Computed values

PBE0 predicts that Na2MnCl4 in Pbam (spins ferromagnetic) has a calculated energy band gap of 5.8 eV. DFT (PBEsol) gives wurtzite AlSb (biaxial ε<sub>∥</sub> = -2.25%, (10-10) plane) a strain-induced change in total energy of 10.36 meV/atom and an average in-plane stress (σ<sub>xx</sub> + σ<sub>yy</sub>)/2 (tensile > 0) of -2.534 GPa. PBE+D3(BJ) predicts that ScSb3Te6 in R3m has a volume of 31 Å^3/atom. PET-OMat-S (machine-learned potential) predicts that PtPdNi<sub>2</sub>Ge<sub>4</sub> in Pm (biaxial ε<sub>∥</sub> = -1%, (001) plane) has a volume of 15 Å^3/atom. r2SCAN+rVV10 gives TiO in Pm-3m a bulk modulus of 227 GPa. PET-MAD-S 1.6 (machine-learned potential) predicts that ordered Al<sub>0.25</sub>Ga<sub>0.75</sub>N in Cm (strained +1.5% in shear between [001] and [010]) has a strain-induced change in total energy of 0.908 meV/atom and a shear stress component of 1.747 GPa. DFT-LDA predicts that 2H-Si<sub>0.5</sub>Ge<sub>0.5</sub> has a Debye temperature from elastic constants of 469.5 K. DFT (PBE) gives rhombohedral KAsF<sub>6</sub> in R-3 (uniaxially strained by +3% along [11-20], zero transverse strain) a strain-induced change in total energy of -0.178 meV/atom and a uniaxial normal stress (compression negative) of 0.602 GPa. DFT (PBEsol) predicts that ordered Al<sub>0.2</sub>Sc<sub>0.8</sub>N in I4/m has a bulk modulus of 218 GPa. DFT (PBEsol) predicts that Ge<sub>5</sub>HfN<sub>8</sub> in Pm (remark: doubtful) has a hole effective mass (harmonic mean over directions) of 1.649 m0. DFT (PBEsol) predicts that 2H-SiC in P6<sub>3</sub>mc (under uniaxial strain of +1.2% in the [1-100] direction) (remark: without LO-TO splitting) has a highest phonon wavenumber at q = 0 (without LO–TO splitting) of 822 cm⁻¹. In the lab, unstrained SiC (3-layer polytype, F-43m) shows a highest zone-centre phonon of 795 cm⁻¹ (Raman). PET-OMAD-S (machine-learned potential) predicts that cubic perovskite RbGeI<sub>3</sub> has a longitudinal wave velocity of the polycrystalline aggregate of 2.801 km s⁻¹, a transverse sound velocity v<sub>t</sub> of the polycrystalline aggregate of 1.625 km s⁻¹ and a Debye temperature from elastic constants of 158.0 K. MACE-MPA-0 (machine-learned potential) predicts that Ga<sub>2</sub>AlN<sub>3</sub> in Cmc2<sub>1</sub> (biaxial ε<sub>∥</sub> = -1.6%, (001) plane) has a strain-induced change in total energy of 7.542 meV/atom and an average in-plane stress (σ<sub>xx</sub> + σ<sub>yy</sub>)/2 (tensile > 0) of -6.889 GPa. DFT (PBEsol) gives CaAl<sub>2</sub>S<sub>4</sub> in Fd-3m a density of 2.548 g/cm³, a nearest-neighbor distance averaged over all atoms of 2.476 Å, a length of lattice vector a of 10.50 Å and a mean distance between the calcium site and the 4 closest atoms of 2.592 Å. SCAN gives K2CaC2O6 in R-3m (-0.5% biaxial strain in the (0001) plane) (remark: doubtful) a hole effective mass (harmonic mean over directions) of 2.235 m0. PBE+SOC predicts that PbSrNF in R3m has a volume of 22 Å^3/atom. DFT (PBEsol) gives L11 NiCu an enthalpy of formation of 0.0 eV atom⁻¹. DFT (PBEsol) gives ordered Sc<sub>0.75</sub>Al<sub>0.25</sub>N in Cmmm (biaxial ε<sub>∥</sub> = +0.8%, (001) plane) a longest center-to-vertex distance in the Sc coordination polyhedron of 2.255 Å and a strain perpendicular to the (001) plane of -0.366 %. hybrid DFT (HSE06) predicts that β-MoSi<sub>2</sub> has a calculated energy band gap of 0.6 eV. PET-OMAD-S (machine-learned potential) predicts that Na3As-type Na<sub>3</sub>Sb (remark: without LO-TO splitting) has a highest phonon wavenumber at q = 0 (without LO–TO splitting) of 197 cm⁻¹. DFT-LDA predicts that WP<sub>2</sub> in Cmc2<sub>1</sub> (uniaxially strained by +2.4% along [100], zero transverse strain) has a DOS within ~0.2 eV of E<sub>F</sub> of 0.191 states/eV per atom and a uniaxial normal stress (compression negative) of 8.064 GPa. DFT (PBEsol) gives SrZrZn<sub>4</sub>Sb<sub>4</sub> in P2/m an enthalpy of formation of -0.2 eV atom⁻¹. hybrid DFT (HSE06) predicts that α-Si<sub>3</sub>N<sub>4</sub> (-3% biaxial strain in (0001), no Poisson relaxation) has a calculated energy band gap of 6.5 eV. In experiments on unstrained Si3N4 (P31c), the optical gap is 5.6 eV (powder, diffuse reflectance edge). DFT (r2SCAN) gives MgGeN<sub>2</sub> in R3m (biaxial ε<sub>∥</sub> = +0.8%, (0001) plane) a lowest optical phonon frequency at Γ (imaginary shown as negative) of 164.8 cm⁻¹.